WHf3O8 (space group Cmmm); GGA-PBE (remark: doubtful); average DOS within approximately ±0.4 eV of the Fermi level 0.518 states/eV per atom
tetragonal PdAgCu$_2$ intermetallic (space group No. 123), +1.5% isotropic strain within the (001) plane; SevenNet-0 (machine-learned potential); energy relative to the unstrained structure 1.102 meV/atom; mean biaxial stress (tension positive) 0.769 GPa
SiS2-type beryllium chloride, +2% biaxial strain in (100), no Poisson relaxation; GW (G0W0@PBE); theoretical energy band gap 9.15 eV
PbHgSe2 (space group P-4m2); RPBE; V/N 37.2 Å³ per atom
cubic rhodium antimonide Rh$_2$Sb (space group No. 225); r²SCAN; bulk elastic modulus 177 GPa
orthorhombic CoAl$_2$ intermetallic (space group No. 65); LDA; Debye temperature (elastic) 519.2 K
tetragonal lead tin titanium oxide Pb$_2$SnTiO$_6$ (space group No. 99), -2% isotropic strain within the (001) plane; r²SCAN; V/N 13.3 Å³ per atom
Sr2Ni3O5 (space group Immm); PBE+U; formation energy -1.84 eV atom⁻¹
zinc-blende CdSe (space group F-43m), -1.5% biaxial strain in the (111) plane; PBE+D3(BJ); theoretical energy band gap 0.52 eV [lab value: unstrained CdSe (sphalerite, F-43m): band gap 1.7 eV (300 K, direct)]
layered lithium nickel oxide, +1.6% isotropic strain within the (0001) plane; GGA-PBEsol; net magnetic moment μ 0.25 μ_B/atom
cubic iron(II,III) oxide (space group No. 227); TPSS (remark: not the ground state); average DOS within approximately ±0.4 eV of the Fermi level 0.744 states/eV per atom; spin polarization near the Fermi level -96.59 %; largest atomic spin magnetic moment 3.492 μ_B [lab value: ordered moment 3.82 μB (for Fe, A site, polarized neutron diffraction)]
alpha-lithium oxide; PET-OMat-S (machine-learned potential); V/N 8.3 Å³ per atom [lab value: volume 8.22 Å³/atom (diffraction)]
TaPtSe4 (space group C2/c), +1.5% uniaxial strain along [010], other dimensions held; PBE+D3(BJ); mean distance to the closest neighbouring atom 2.513 Å; shortest Se–neighbor distance in the first coordination shell 2.498 Å; longest Se–X distance (X = first-shell neighbor) 2.672 Å
tetragonal Zr$_2$Au$_2$In intermetallic (space group No. 127), cell parameters taken from Zr$_2$Ni$_2$In; BLYP; average DOS within approximately ±0.2 eV of the Fermi level 0.558 states/eV per atom
trigonal zirconium titanium sulfide ZrTiS$_4$ (space group No. 164), +3% isotropic strain within the (0001) plane; PBE+D3(BJ); strain perpendicular to the (0001) plane -1.218 %
RuCoNi2Si8 (space group Cm), +2% uniaxial strain along [100]; GGA-PBEsol; lattice parameter a 13.01 Å; b-axis lattice constant 3.786 Å; cell length c 6.607 Å; ρ 5.204 g/cm^3; mean distance to the closest neighbouring atom 2.322 Å; shortest Co–neighbor distance in the first coordination shell 2.296 Å
monoclinic Ti$_4$NiCu$_3$Al$_4$ intermetallic (space group No. 6), +1.5% isotropic strain within the (001) plane; LDA; theoretical energy band gap 0.00 eV
CsCl-type AuMg, +1.2% uniaxial strain parallel to [001]; EAM (force field); energy relative to the unstrained structure -0.231 meV/atom; uniaxial normal stress (compression negative) -0.331 GPa
rhombohedral ZrSSe (space group No. 160); LDA; V/N 22.2 Å³ per atom
orthorhombic Ti$_2$NbAl$_5$ intermetallic (space group No. 25); LDA; average DOS within approximately ±0.2 eV of the Fermi level 0.505 states/eV per atom
zinc-blende cadmium sulfide; GGA-PBE (remark: without LO-TO splitting); maximum zone-center phonon frequency (no LO-TO splitting) 217 cm^-1 [lab value: CdS (F-43m): highest zone-centre phonon 246 cm⁻¹ (film, 4.1 nm, 100 K, in situ resonant Raman)]
wurtzite lithium chloride, -2.4% isotropic strain within the (0001) plane; GGA-PBEsol; static k value 4.4 [lab value: unstrained LiCl (Fm-3m): static permittivity 11.05 (298 K, at 2 MHz)]
monoclinic scandium yttrium nitride Sc$_5$YN$_6$ (space group No. 12), +1% uniaxial strain parallel to [100]; PET-OMat-S (machine-learned potential); energy relative to the unstrained structure 1.154 meV/atom; uniaxial normal stress (compression negative) 3.013 GPa
tetragonal RuRh$_2$CoAl$_4$ intermetallic (space group No. 99), -0.75% isotropic strain within the (001) plane; GGA-PBEsol; strain perpendicular to the (001) plane 0.574 %